Measurements on Nb2O5 (C2/c) find a volume of 11.91 Å³/atom (diffraction). rVV10 predicts that Nb2O5 [Pmmn, No. 59] has a cell volume per atom of 14 Å³ per atom.

optB86b-vdW predicts that the Zn2Au2Pd5(001) surface [C2/m, No. 12] (11.3 Å thick) (remark: doubtful: it includes the strain energy of another functional's geometry) has a surface energy per unit area of 1.6 J/m².